DFT results

In experiments on Ta2SnO6 (Cc) at ambient pressure, the volume is 12.85 Å³/atom (diffraction). Within GGA-PBEsol, Ta2SnO6 [C2/c] (at 20 GPa) is found to have a volume of 10.5 Å³/atom. Within GGA-PBEsol, zinc iridium germanide (ZnIr2Ge) [Fm-3m, cubic] is found to have a volume of 13.7 Å³/atom. intermetallic Ta3PdAu2Zn6 [Cmmm, orthorhombic] was studied in r²SCAN, where its bulk modulus equals 157 GPa. Within rVV10, intermetallic Pt2RhCo4Ni [P4/mmm, tetragonal] is found to have a density of states within about 0.2 eV of the Fermi level of 1.203 states/eV per atom, a spin polarisation near the Fermi level of -58.03 %, a shear modulus (Hill average) of 99.46 GPa, a Young's modulus (Hill average) of 256.8 GPa, an elastic constant C11 of 294.3 GPa and an elastic constant C12 of 173.5 GPa. intermetallic Sr2Co2In [Immm, orthorhombic] (no spin) was studied in HSE, where its density of states within about 0.4 eV of the Fermi level equals 0.564 states/eV per atom and its energy relative to the ferromagnetic start equals 1311 meV per Co atom. ilmenite-type O3SiZn (-1% biaxial strain in the (10-10) plane) was studied in PBEsol+D3 (remark: doubtful), where its hole mass (harmonic mean over directions) equals 1.892 m_e. ScHfRuIn [P4mm] was studied in PET-MAD-S 1.6 (machine-learned potential) (remark: doubtful: it relaxed to a cell whose proportions differ from the given one's by over 8%), where its lowest optical phonon at the zone centre (negative if imaginary) equals 78.77 cm⁻¹. NiSe2 [Pbca] was studied in OFR2 (remark: doubtful: it includes the strain energy of another functional's geometry), where its energy relative to the pyrite structure equals 1.42 meV/atom. Zr2TiTe6 [C2/m] was studied in rev-vdW-DF2, where its density of states within about 0.2 eV of the Fermi level equals 0.368 states/eV per atom. Within PBEsol+DMFT, MnIr3O8 [R-3m] (+2% uniaxial strain along [11-20]) is found to have a largest lasting moment of a d shell in the paramagnet of 3.139 μB and a largest instantaneous moment of a d shell of 3.321 μB. CuAgAl2S2Te2 [C2] (P1 order with 50% unlike pairs) was studied in MACE-MPA-0 (machine-learned potential), where its bulk modulus equals 49 GPa. Within r2SCAN+D3(BJ), Nb3TeSe5 [Cm] is found to have a mean distance from the Nb site to its first shell of neighbours of 2.629 Å. Experimentally, unstrained V5S8 (C2/m) has an ordered moment of 1.5 μB (for V, neutron diffraction). Within HSE, V5S8 [C2/m] (+1% biaxial strain in the (100) plane) is found to have a largest spin moment on one atom of 1.970 μB. TaNbCo2Al4 [P-4m2] was studied in PET-OMat-S (machine-learned potential), where its formation energy equals -0.22 eV/atom. TiMo3S2Te6 [P3m1] was studied in HSE, where its theoretical band gap equals 0.00 eV. PbGe7 [P-4m2] was studied in r²SCAN, where its volume equals 24.9 Å³/atom. NdNi4Cu [Cmmm] was studied in GGA-PBEsol, where its largest spin moment on one atom equals 2.918 μB. C8H5NiS5 [P21] (at 6 GPa) was studied in rVV10, where its lowest optical phonon at the zone centre (negative if imaginary) equals 36.56 cm⁻¹. Within HSE06+D3, C16H4F6P2Se2 [P-1, triclinic] (at 6 GPa) is found to have a volume of 10.4 Å³/atom. Within MACE-MPA-0 (machine-learned potential), intermetallic Y2Hf2Rh3 [R-3m, rhombohedral] is found to have a volume of 21.3 Å³/atom. Within N12, intermetallic Co5Ni2 [C2/m, monoclinic] is found to have a magnetic moment of 1.28 μB/atom. intermetallic U2NiZnSn2 [P-6m2, hexagonal] (+3% biaxial strain in the (0001) plane, other dimensions held) was studied in GGA-PBEsol, where its density of states within about 0.2 eV of the Fermi level equals 1.433 states/eV per atom, its spin polarisation near the Fermi level equals 36.70 %, its energy relative to the unstrained cell equals 25.94 meV/atom and its mean in-plane stress, positive in tension equals 6.666 GPa. ordered Sc0.6Ga0.4N [I-4m2, tetragonal] was studied in GGA-PBEsol, where its hole mass (harmonic mean over directions) equals 1.048 m_e. gold tantalum bromide (AuTaBr6) [R-3, rhombohedral] was studied in GGA-PBEsol, where its hole mass (harmonic mean over directions) equals 0.527 m_e.